First-principles data

compound	space group	case	measured	functional	remark	highest optical phonon frequency at Γ [cm-1]
WMo2	P-1, triclinic	-	-	EAM (force field)	without LO-TO splitting	278
TiMo2Ga9	Fmmm, orthorhombic	-	-	DFT-r2SCAN	without LO-TO splitting	287
Mo2CrMn3	R-3m, rhombohedral	-	-	DFT-PBEsol	without LO-TO splitting	360
TiCoAg	I4mm, tetragonal	-	-	PET-OMat-S (machine-learned potential)	without LO-TO splitting	246
VPd	Pmma	+1.5% uniaxial strain along [100]	-	optPBE-vdW	without LO-TO splitting	227
hR24-WB3	R-3m, rhombohedral	-	-	DFT-r2SCAN	without LO-TO splitting	978
AlYO3	R-3	-	-	DFT-PBEsol	without LO-TO splitting	671
V2TiSiC4	P3m1, trigonal	-	-	DFT-r2SCAN	without LO-TO splitting	748
FrKAg2Te2	P-3m1	-	-	DFT-r2SCAN	without LO-TO splitting	130
PtPbAsO6	P312, trigonal	-	-	SG4	without LO-TO splitting	647
KLiCu2Br4	I222	-1% uniaxial strain along [010]	-	HISS	without LO-TO splitting	310
K2AcLaSe4	P2/m, monoclinic	-	-	DFT-PBEsol	without LO-TO splitting	159
AgGaSe2	P-4m2, tetragonal	-	AgGaSe2 (I-42d): highest zone-centre phonon 252.1 cm⁻¹ (polarised infrared spectroscopy)	DFT-PBEsol	without LO-TO splitting	259
SrAlF6	Fm-3m, cubic	-	-	HSEsol	without LO-TO splitting	601
w-BN	P63mc	+2.25% shear strain between [11-20] and [1-100]	unstrained BN (hexagonal, AA' stacking, P63/mmc): highest zone-centre phonon 1367 cm⁻¹ (infrared spectroscopy)	PBEsol+D3(BJ)	without LO-TO splitting	1127
InGa2Al	R-3m	-	-	DFT-PBEsol	without LO-TO splitting	244
ZnCN2	I-42d	at 2 GPa	-	DFT-PBEsol	without LO-TO splitting	2107
AgAl4	R-3m, rhombohedral	using the CoAl4 cell parameters	-	DFT-r2SCAN	without LO-TO splitting	431
Y2CuAu	Fm-3m, cubic	-	-	vdW-DF-C09	without LO-TO splitting	171
Mg4LaAg	P4/mmm	-	-	DFT-PBEsol	without LO-TO splitting	249
chalcopyrite CuGaTe2	I-42d, tetragonal	uniaxial [001] strain of +1.5%	-	DFT-HSE06	without LO-TO splitting	209
Ti4LiCu	Cmmm, orthorhombic	-	-	DFT-PBEsol	without LO-TO splitting	468
CdMgSeTe	I212121	-	-	DFT-PBEsol	without LO-TO splitting	268
TiVCSi	P-3m1, trigonal	-	-	PET-OMAD-S (machine-learned potential)	without LO-TO splitting	688
LaCuTe	P4/nmm, tetragonal	-	-	DFT-HSE06	without LO-TO splitting	142
α-CuInSe2	-	under biaxial strain of +1.6% in the (110) plane	unstrained CuInSe2 (I-42d): highest zone-centre phonon 212 cm⁻¹ (unpolarised far-infrared reflectivity)	DFT-r2SCAN	without LO-TO splitting	205
Ni2AuSn2	P3m1, trigonal	under an applied pressure of 3 GPa	-	DFT-r2SCAN	without LO-TO splitting	248
Ir6Zn3ZrAl2	Immm, orthorhombic	under biaxial strain of +0.75% in the (100) plane	-	PET-OMat-S (machine-learned potential)	without LO-TO splitting	300
TlCu2InCl6	R-3, rhombohedral	under an applied pressure of 4 GPa	-	DFT-HSE06	without LO-TO splitting	314
MgCu2HfTe4	I-42m, tetragonal	-3% (001) biaxial strain, out-of-plane dimension fixed	-	DFT-r2SCAN	without LO-TO splitting	278
MnInSn	I4mm, tetragonal	-	-	MACE-MPA-0 (machine-learned potential)	without LO-TO splitting	133
MgZrIrIn	F-43m, cubic	under biaxial strain of -1.5% in the (001) plane	-	DFT-PBEsol	without LO-TO splitting	302